First-principles data

| Compound | Symmetry | System | experiment | Functional | Remark | Static dielectric constant |
|---|---|---|---|---|---|---|
| cubic CeO2 | - | biaxially strained by -2% in the (111) plane | unstrained CeO2 (Fm-3m): static permittivity = 26 (bulk) | PBEsol | - | 26.4 |
| zinc-blende AlP | - | [110] axis strained uniaxially by +0.8% | unstrained AlP (F-43m): static permittivity = 9.8 (compilation) | PBEsol | - | 10.6 |
| antifluorite Rb2S | Fm-3m | -3% biaxial strain in the (001) plane | - | LDA | - | 5.7 |
| ordered Sc0.25Ga0.25Al0.5N | Cm | under biaxial strain of +2.4% in the (010) plane, other dimensions fixed | - | PBE | - | 11.5 |
| S1 Se1 W1 | P-3m1 | - | - | PBE+D3(BJ) | - | 12.5 |
| Al1 N1 | - | biaxially strained by +1.5% in the (0001) plane | unstrained Al1 N1 (wurtzite, P63mc): static permittivity = 8.5 (approximate) | r2SCAN | - | 8.4 |
| Cl1 Te1 Y1 | P6_3mc | - | - | PBE+D3(BJ) | - | 13.2 |
| BaPbTi2O6 | Pmm2 | - | - | PBE | - | 43.7 |
| ordered Al0.5Ga0.5As | P3m1 | using the AlGaP2 cell parameters | - | RPBE | doubtful | 11.8 |
| wurtzite SiC | - | [1-100] axis strained uniaxially by +2.4% | unstrained SiC (phase not stated): static permittivity = 10 (labelled high frequency) | PBEsol | - | 10.8 |
| As1 B3 P1 Sb1 | P3m1 | - | - | PBEsol | - | 10.7 |
| ordered Mg0.5Zn0.5O | R-3m | biaxially strained by +2.4% in the (0001) plane | - | PBEsol | - | 19.1 |